{"formula": "BiIn₂ScTe₆", "sg": "Cm", "xc": "r²SCAN+rVV10", "remark": "doubtful: it includes the strain energy of another functional's geometry", "E_form [eV atom⁻¹]": -0.58}
{"formula": "Co₄GaAl₂Sn", "sg": "Pmmm", "xc": "DFT-PBEsol", "B_0 [GPa]": 184}
{"formula": "CdZn₅S₄Se₂", "sg": "P3m1", "case": "at 0.5 GPa", "xc": "GLLB-SC", "computed energy band gap [eV]": 2.56}
{"formula": "MgNi₂Al", "sg": "P4/mmm", "xc": "DFT (LDA)", "V/N [Å³/atom]": 12.2}
{"formula": "Ti6Al2C", "sg": "P4/mmm", "xc": "DFT-r2SCAN", "mass per unit volume [g/cm3]": 4.227, "average nearest-neighbour interatomic distance [Å]": 2.428, "a-axis length [Å]": 4.148, "unit-cell parameter c [Å]": 8.064, "average distance from the Al site to its 12 nearest neighbors [Å]": 2.906}
{"formula": "NaLi₂MoF₆", "sg": "R3̄", "case": "uniaxially strained by +1.5% along [0001]", "xc": "DFT-r2SCAN", "lowest ω_opt(Γ) (< 0 if imaginary) [cm⁻¹]": 113.6}
{"formula": "Cu₂ZnGeTe₂Se₂", "sg": "P1", "xc": "DFT-r2SCAN", "mean separation ⟨d⟩ between selenium and its 4 closest neighbors [Å]": 2.434}
{"formula": "ordered Hg₀.₇₅Zn₀.₂₅Se", "sg": "I4̄2m", "xc": "Stillinger-Weber (force field)", "V/N [Å³/atom]": 26.7}
{"formula": "CaSc₂Au₃", "sg": "P4/mmm", "xc": "DFT-r2SCAN", "electrical resistivity at 300 K [μΩ cm]": 22.8}
{"formula": "K₂H₂Se", "sg": "C2/c", "xc": "DFT-PBEsol", "computed E_g^dir [eV]": 3.638}
{"formula": "ordered Hg₀.₈Zn₀.₂S", "sg": "R3m", "xc": "PET-MAD-S 1.6 (machine-learned potential)", "B_0 [GPa]": 57}
{"formula": "VS₂", "sg": "R3m", "case": "uniaxially strained by -3.6% along [11̄00]", "xc": "r²SCAN+D3(BJ)", "N(E) within ~0.2 eV of E_F [states/eV per atom]": 0.194, "average Fermi velocity [10⁵ m/s]": 1.676, "spin polarisation of the electronic states near the Fermi level [%]": -62.96, "largest single-site spin moment (m_max) [μB]": 0.927, "total energy per atom referenced to zero strain [meV/atom]": 12.16, "axial stress under uniaxial loading (tensile positive) [GPa]": -6.223}
{"formula": "Mg2ZnCdSe4", "sg": "I-4", "xc": "DFT-PBEsol", "V/N [Å³/atom]": 25.6}
{"formula": "HfNiGa", "sg": "I4mm", "xc": "DFT (LDA)", "V/N [Å³/atom]": 14.4}
{"formula": "ZnV₂O₆", "sg": "Amm2", "case": "(001) biaxial strain, ε = -1%", "xc": "DFT-PBEsol", "static k value": 14.3, "experiment": "unstrained ZnV2O6 (C2/m): static permittivity = 14.6 (polycrystal, microwave dielectric measurement)"}
{"formula": "CeCoSi3", "sg": "Fmm2", "xc": "DFT-HSE06", "computed energy band gap [eV]": 0.00, "experiment": "CeCoSi3 (BaNiSn3 type, I4mm): band gap = 0 eV (a metal, no gap)"}
{"formula": "ordered Sn₀.₅Ge₀.₅Se₀.₅Te₀.₅", "sg": "P2₁/m", "xc": "TM", "remark": "doubtful: it includes the strain energy of another functional's geometry", "E_form [eV atom⁻¹]": -0.22}
{"formula": "RbGaBiH", "sg": "P3m1", "xc": "DFT-HSE06", "computed energy band gap [eV]": 0.33}
{"formula": "K₂HfCl₂I₄", "sg": "C2/m", "xc": "DFT-r2SCAN", "ε_∞ (isotropic average)": 3.495, "n_∞ (orientational average)": 1.869}
{"formula": "GeS₂", "sg": "I4̄2d", "xc": "evGW@r²SCAN", "computed E_g^dir [eV]": 4.801}
{"formula": "Sn2Se3S", "sg": "C2", "xc": "r²SCAN+rVV10", "remark": "doubtful: it relaxed to a cell whose proportions differ from the given one's by over 8%", "V/N [Å³/atom]": 29.7}
{"formula": "ordered Hf₁.₅Ti₁.₅Fe₂Ni", "sg": "I4/mmm", "xc": "DFT-r2SCAN", "V/N [Å³/atom]": 14.2}
{"formula": "RhCu₂", "sg": "P3̄m1", "xc": "DFT (LDA)", "N(E) within ~0.2 eV of E_F [states/eV per atom]": 0.857, "average Fermi velocity [10⁵ m/s]": 3.621}
{"formula": "ordered ScMg₀.₅Zn₀.₅", "sg": "P4/mmm", "case": "lattice fixed to that of Sc₂AgZn", "xc": "SCAN", "N(E) within ~0.2 eV of E_F [states/eV per atom]": 0.901, "average Fermi velocity [10⁵ m/s]": 2.609}
{"formula": "Al₃Ga₃P₄As₂", "sg": "P3m1", "xc": "DFT-PBEsol", "E_form [eV atom⁻¹]": -0.44}
{"formula": "InSH", "sg": "P6̄m2", "case": "lattice fixed to that of LaSH", "xc": "HISS", "N(E) within ~0.2 eV of E_F [states/eV per atom]": 0.311, "average Fermi velocity [10⁵ m/s]": 5.125}
{"formula": "CaGaSi", "sg": "Imma", "xc": "DFT-r2SCAN", "E_form [eV atom⁻¹]": -0.36}
{"formula": "Zn₃S₂Te", "sg": "I4̄m2", "xc": "Stillinger-Weber (force field)", "lowest ω_opt(Γ) (< 0 if imaginary) [cm⁻¹]": 90.08}
{"formula": "TiSnSe4", "sg": "C2/m", "case": "+2.4% biaxial strain in the (100) plane, other dimensions held", "xc": "HSE06+D3(BJ)", "computed energy band gap [eV]": 0.00}
{"formula": "Cd₂Sn₂BiAs₃", "sg": "C2", "xc": "PET-MAD-S 1.6 (machine-learned potential)", "E_form [eV atom⁻¹]": -0.12}
{"formula": "CaCdSi₂N₄", "sg": "I4̄", "case": "lattice fixed to that of CaZnSi₂N₄", "xc": "DFT-PBEsol", "remark": "without LO-TO splitting", "highest optical phonon frequency at Γ [cm⁻¹]": 965}
{"formula": "Ba₂Sr₂Pd", "sg": "P4/mmm", "xc": "rMS-RPBEl", "E_form [eV atom⁻¹]": -0.24}